Experiment gives unstrained GaSe (P63/mmc) a smallest direct gap of 1.97 eV (powder, diffuse reflectance). We ran HSE06+D3 on 2H β-gallium selenide (-1.5% uniaxial strain parallel to [1-100]) and found that its computed Eg^dir is 2.086 eV, its elastic strain energy is 1.928 meV atom⁻¹ and its σ_uniaxial (tensile > 0) is -1.467 GPa.

We ran r²SCAN on MgHfPtZn (F-43m) and found that its density of states within about 0.2 eV of the Fermi energy is 0.426 states/eV per atom and its mean magnitude of the group velocity on the Fermi surface is 4.558 10⁵ m/s.

We ran r²SCAN+rVV10 on BaMgIn3 (I-4m2, No. 119) and found that its density of states within about 0.2 eV of the Fermi energy is 0.304 states/eV per atom.

When Zn3HgS2Se2 (C2, No. 5) is calculated with r²SCAN, the density is 5.694 g cm⁻³, the mean nearest-neighbor separation is 2.395 Å, the a-axis lattice constant is 12.57 Å, the cell length b is 5.658 Å, the unit-cell edge length c is 5.662 Å and the lattice parameter β (conventional cell) is 116.4 °.

When MgAgCl3 (R-3, No. 148) ((0001)-plane biaxial strain: +4.5%) is calculated with PET-OMAD-S+D3(BJ) (machine-learned potential), the elastic strain energy is 10.92 meV atom⁻¹ and the direction-averaged in-plane stress σip (positive for tension) is 2.717 GPa.

When ordered InP0.6Sb0.4 (R3m, No. 160) is calculated with PET-OMAD-S (machine-learned potential), the formation energy is -0.1 eV/atom.

We ran r²SCAN on GaAl2BN4 (I-4, No. 82) ((001)-plane biaxial strain: -1%) and found that its average volume per atom is 9 Å3/atom.

We ran PBEsol on NbGe (P213) and found that its average volume per atom is 17 Å3/atom.